DFT results

ordered PtGe₀.₂₅Si₀.₇₅ (space group #31), +3.6% biaxial strain in the (010) plane by revPBE → density of states within about 0.4 eV of the Fermi level 0.262 states/eV per atom
MoWSSe₃ (space group #156) by PBE+D3(BJ) → volume 19.2 Å³/atom
SnSi4Ge5 (space group R3m), -1% biaxial strain in the (0001) plane by MACE-MPA-0 (machine-learned potential) → volume 22.8 Å³/atom
In₅Ga₂P₄As₃ (space group #160), +3% biaxial strain in the (11-20) plane by GGA-PBE → energy relative to the unstrained cell 15.99 meV/atom, mean in-plane stress, positive in tension 3.210 GPa
Heusler AlTaRu₂ (space group #225) by PET-OMAD-S (machine-learned potential) → bulk modulus 237 GPa
ilmenite-type manganese metastannate (space group #148), at 9 GPa by GGA-PBEsol → volume 11.3 Å³/atom; vs lab value: MnSnO3 (R-3) at ambient pressure: volume 12.02 Å³/atom (diffraction)
lithium magnesium fluoride (LiMgF₃) (space group #63) by GGA-PBE → volume 10.2 Å³/atom
hafnium zirconium nitride (HfZrN) (space group #65), -2% uniaxial strain along [010] by PET-OMat-S (machine-learned potential) → energy relative to the unstrained cell 4.840 meV/atom, uniaxial stress, positive in tension -4.980 GPa
IrPd₇Ge₂Si₆ (space group #6) by PET-OMat-S (machine-learned potential) → energy of formation -0.52 eV/atom
niobium molybdenum nitride (Nb₃MoN₄) (space group #187) by GGA-PBE → volume 10.7 Å³/atom
ordered Na₀.₅Li₁.₅S (space group #227) by LDA → density 1.880 g/cm³, mean distance to the nearest neighbour 2.391 Å, lattice constant a 11.51 Å, mean distance from the Li site to its 2 nearest neighbours 2.311 Å
GaAlP2 (space group R3m), R3m order with 38% unlike pairs by GFN1-xTB (tight binding) → energy relative to the R3m order with 25% unlike pairs -8.618 meV/atom
bct tin (space group #139) by LDA → density of states within about 0.2 eV of the Fermi level 0.529 states/eV per atom, mean Fermi velocity 15.05 10⁵ m/s, shear modulus (Hill average) 14.60 GPa, Young's modulus (Hill average) 40.39 GPa, elastic constant C11 65.13 GPa, elastic constant C12 49.61 GPa; vs lab value: Sn (I41/amd): shear modulus 20 GPa; Sn (β, I41/amd): Young's modulus 49.9 GPa (293 K)
Li5SbO (space group F-43m) by GGA-PBE → mean electron mass 0.13 m_e
In2TeSe, sheet, -3% biaxial strain in its plane by SevenNet-0 (machine-learned potential) → energy relative to the unstrained cell 12.22 meV/atom, mean in-plane stress, positive in tension -1.686 N/m
WTe2 (space group Pmn21) by HSEsol → calculated band gap 0.00 eV; vs lab value: WTe2 (Pmn21): band gap 0.07 eV (nanostructure, 1 layer, micro-focus laser ARPES at 30-40 K)
Rb2AgSbCl6 (space group Fm-3m), +2.4% biaxial strain in the (111) plane by r2SCAN+D3(BJ) → mean electron mass 0.37 m_e
ordered Ba₀.₅Sr₀.₅Pt₅ (space group #191), +1% biaxial strain in the (0001) plane by GGA-PBE → volume 19.6 Å³/atom
ordered InP₀.₅As₀.₅ (space group #216), -1.6% biaxial strain in the (001) plane by PET-OMat-S+D3(BJ) (machine-learned potential) → volume 26.6 Å³/atom
B₄AlNP₄ (space group #160) by SevenNet-0 (machine-learned potential) → volume 11.5 Å³/atom
SnAsF (space group #216), at 1.5 GPa by PET-OMat-S (machine-learned potential) → volume 19.6 Å³/atom
Ti10CuSn6 (space group P-31m), +4.5% shear strain between [1-100] and [11-20] by LDA → density of states within about 0.4 eV of the Fermi level 0.965 states/eV per atom
BAl₃Sb₄ (space group #25) by PET-MAD-S 1.6 (machine-learned potential) → energy of formation 0.33 eV/atom
hafnium vanadium sulfide (HfVS₄) (space group #164), +2% biaxial strain in the (0001) plane by r2SCAN+rVV10 → density of states within about 0.4 eV of the Fermi level 0.394 states/eV per atom, spin polarisation near the Fermi level 85.91 %, largest spin moment on one atom 1.340 μB
Ti₂Si₂S₄TeSe₃, nanosheet, on the lattice of Sn2Si2S4TeSe3 by GGA-PBEsol (remark: doubtful: a control may not isolate what it is meant to, or may not be quite as described) → work function 5.46 eV
yttrium ruthenium tin silicide (YRu₃SnSi) (space group #187), +1.2% biaxial strain in the (0001) plane by RPBE → density of states within about 0.2 eV of the Fermi level 0.947 states/eV per atom, spin polarisation near the Fermi level -19.18 %, largest spin moment on one atom 0.240 μB
TlVOF₄ (space group #14) by r²SCAN → largest spin moment on one atom 0.000 μB
bismuth telluride chloride (BiTeCl) (space group #186) by PBE+D3(BJ) → volume 32.4 Å³/atom
ordered Ge₁.₅Si₁.₅N₄ (space group #5), +2.4% biaxial strain in the (010) plane by SevenNet-l3i5 (machine-learned potential) → energy relative to the unstrained cell 11.51 meV/atom, mean in-plane stress, positive in tension 7.234 GPa
yttrium titanium oxide (YTiO₃) (space group #167) by GGA-PBE → energy of formation -3.13 eV/atom
Y₄P₂Te₃ (space group #187) by GGA-PBE → volume 30.6 Å³/atom
Sr3Co2O5Cl2 (space group I4/mmm), +1.5% uniaxial strain along [110] by PBE+D3(BJ) (remark: doubtful) → largest spin moment on one atom 1.582 μB